First-principles data

B1 SrO, [111] axis strained by -2.4%, remaining dimensions unchanged by r2SCAN+D4 (remark: without LO-TO splitting) → highest phonon wavenumber at q = 0 (without LO–TO splitting) 232 cm⁻¹; vs experimental value: unstrained SrO (Fm-3m): highest zone-centre phonon = 224 cm⁻¹
Cs2SiS3 (space group #12), -1.5% [010] uniaxial strain by PBEsol → total energy per atom referenced to zero strain 0.777 meV atom⁻¹, uniaxial stress σ (positive in tension) -0.526 GPa
Cd5S3Te2 (space group I-4m2) by PBEsol → B0 52 GPa
MgV2S2O4 (space group C2/m) by r²SCAN → calculated band-gap energy 1.52 eV
chalcopyrite-type CuPN2 by PBEsol → minimum optical phonon frequency ω_min at the Γ point (imaginary modes negative) 118.8 cm⁻¹, directionally averaged lattice thermal conductivity κL at room temperature 16.12 W/mK, phonon thermal conductivity κph in the plane normal to c at room temperature 14.73 W/mK, lattice thermal conductivity κL along c at room temperature 18.90 W/mK, mean phonon thermal conductivity κph at room temperature, excluding phonon-isotope scattering 16.20 W/mK
KAlSi (space group #194) by PET-OMat-S+D3(BJ) (machine-learned potential) (remark: without LO-TO splitting) → highest phonon wavenumber at q = 0 (without LO–TO splitting) 442 cm⁻¹
rocksalt ScS by PBEsol → DOS near EF (about ±0.2 eV) 0.505 states/eV per atom, avg. Fermi velocity vF 7.559 10⁵ m/s
Mg2ScTaO6 (space group #146), +1.5% equibiaxial strain in (0001) by r²SCAN → total energy per atom referenced to zero strain 5.527 meV atom⁻¹, average in-plane stress (tensile positive) 5.295 GPa
HfNbW2C4 (space group Cmmm), on the lattice of HfNbTi2C4 by r²SCAN → average nearest-neighbor distance 2.216 angstrom, mean bond length between the W site and its 6 nearest neighbours 2.228 angstrom
LaSn3P4 (space group Pm-3m) by PET-OMAD-S (machine-learned potential) → heat of formation -0.31 eV atom⁻¹
RbK2I3 (space group #164) by vdW-DF → second-order elastic constant C13 10.24 GPa, second-order elastic constant C33 17.36 GPa, second-order elastic constant C44 10.06 GPa, VRH Poisson's ratio 0.288, polycrystalline longitudinal sound velocity 2.598 km/s, transverse acoustic velocity vT in polycrystalline form 1.417 km/s
MgScSe2 (space group #166) by vdW-DF3-opt2 → minimum optical phonon frequency ω_min at the Γ point (imaginary modes negative) 132.3 cm⁻¹
VTiS3Se (space group #156) by rVV10+SOC → DOS near EF (about ±0.2 eV) 0.364 states/eV per atom, largest on-site spin moment 0.973 μ_B, maximum absolute m_orb over all atomic sites 0.008 μ_B
Ta2TiN3 (space group #38) by HISS+SOC → calculated band-gap energy 0.00 eV
MgZn4SSe4 (space group #160), under an applied pressure of 1.5 GPa by r²SCAN → calculated band-gap energy 2.11 eV
LiYS2 (space group #164) by LDA → minimum optical phonon frequency ω_min at the Γ point (imaginary modes negative) 139.7 cm⁻¹
1T-PdTe2, +2% [11-20] uniaxial strain by PBEsol → DOS near EF (about ±0.2 eV) 0.488 states/eV per atom, avg. Fermi velocity vF 6.560 10⁵ m/s, total energy per atom referenced to zero strain 2.426 meV atom⁻¹, uniaxial stress σ (positive in tension) 1.643 GPa
BaSr (space group Fd-3m) by PBEsol (remark: doubtful: two programs disagree under PBEsol) → resistivity ρ at 300 K 82.2 uOhm cm
Sr4HfPbO8 (space group #10) by LDA → hole eff. mass (directional harmonic avg.) 2.451 m0
2H-WSe2 (space group P63/mmc), +2.25% biaxial strain in the (0001) plane by GFN1-xTB (tight binding) → total energy per atom referenced to zero strain 11.58 meV atom⁻¹, average in-plane stress (tensile positive) 4.198 GPa
InGa2BSb4 (space group Pm), +2% biaxial strain in the (001) plane by r²SCAN (remark: doubtful: the average over energy may be far from the value at the Fermi level itself, and can even change the other way) → DOS near EF (about ±0.2 eV) 0.049 states/eV per atom
Pt (space group #194) by HSE06 (remark: without LO-TO splitting) → highest phonon wavenumber at q = 0 (without LO–TO splitting) 185 cm⁻¹
AgLaCuGa2 (space group #119) by HSE06 (remark: doubtful: it includes the strain energy of another functional's geometry) → heat of formation -0.45 eV atom⁻¹
Rb2K2BeP2 (space group #160) by PET-OMat-S (machine-learned potential) → transverse acoustic velocity vT in polycrystalline form 1.873 km/s, elastic-constant Debye temperature TD 190.5 K
TiCu3 (space group #59), [100] axis strained by -1.5%, remaining dimensions unchanged by PET-OMAD-S (machine-learned potential) → total energy per atom referenced to zero strain 2.510 meV atom⁻¹, uniaxial stress σ (positive in tension) -4.337 GPa
LaAg3Al2 (space group #191) by PET-OMat-S (machine-learned potential) → V/N 20.5 A^3/atom; vs experimental value: volume = 20.21 Å³/atom (diffraction)
ScV5 (space group #65), cell parameters taken from ScMo5 by revTPSS → DOS near EF (about ±0.2 eV) 1.579 states/eV per atom
2H-VSe2 by optB88-vdW → magnetic moment per atom 0.31 Bohr magnetons per atom
ordered GaAs0.4Sb0.6 (space group #160) by r2SCAN-L → heat of formation -0.27 eV atom⁻¹
GeTe2 (space group #139), cell parameters taken from SnTe2 by rVV10 → calculated band-gap energy 0.00 eV; vs experimental value: GeTe2 (phase not stated): optical gap = 0.82 eV (film, annealed at 100 °C, partly crystallised, Tauc plot)
D019 WCo3 (space group P63/mmc), -3% biaxial strain in the (0001) plane, other dimensions held by PBEsol+SOC → calculated band-gap energy 0.00 eV
SrGaTaO5 (space group #15) by LDA (remark: doubtful: it includes the strain energy of another functional's geometry) → heat of formation -3.12 eV atom⁻¹